DFT results

HSE06 predicts that monoclinic Br3Cl3Cs2Te [Cm] has a bulk modulus B of 8 GPa. PBEsol gives BaLa2O4 [Fd-3m] a bulk modulus B of 95 GPa. HSE06 predicts that LuNbO4 [F-43m] has a bulk modulus B of 72 GPa. PBEsol predicts that A15 Mo3Pt [Pm-3n] has a bulk modulus B of 292 GPa. SevenNet-0 (machine-learned potential) predicts that orthorhombic MoPtRuTa [Ama2] (remark: doubtful: the cell is unstable against strain in DFT) has a bulk modulus B of 254 GPa. PET-MAD-S 1.6+D3(BJ) (machine-learned potential) gives FrScSe2 [R-3m] a bulk modulus B of 41 GPa. PBEsol gives orthorhombic Hg4STe3 [Amm2] a bulk modulus B of 44 GPa. HSE06 predicts that rhombohedral C3InLuN6 [R3c] has a bulk modulus B of 83 GPa. PET-OMat-S+D3(BJ) (machine-learned potential) predicts that trigonal BaLi2Se2 [P-3m1] has a bulk modulus B of 36 GPa. SOGGA11 predicts that tetragonal Cs2HgPbSe4 [I-4] has a bulk modulus B of 14 GPa. In the lab, BaTiO3 (rhombohedral perovskite, R3m) shows a bulk modulus of 124 GPa (175 K, high-pressure neutron powder diffraction). r2SCAN predicts that rhombohedral BaTiO3 [R3m] (at 10 GPa) has a bulk modulus B of 224 GPa. Stillinger-Weber (force field) predicts that Cd4S3Te [P-4m2] has a bulk modulus B of 56 GPa. PBEsol gives trigonal CoInNi2Sb [P3m1] a bulk modulus B of 147 GPa. r2SCAN gives MgCu4In [F-43m] a bulk modulus B of 114 GPa. SevenNet-l3i5 (machine-learned potential) predicts that La2O2Te [P-3m1] has a bulk modulus B of 68 GPa. PBEsol predicts that Ba2AgN [R3m] has a bulk modulus B of 34 GPa.